C7H7NO2 (P21): calculated and measured properties

### Volume
| source | value | notes |
|---|---|---|
| r²SCAN+rVV10 | 8.72 Å³/atom | calculated |
| experiment | 9.50 Å³/atom | 293 K, diffraction |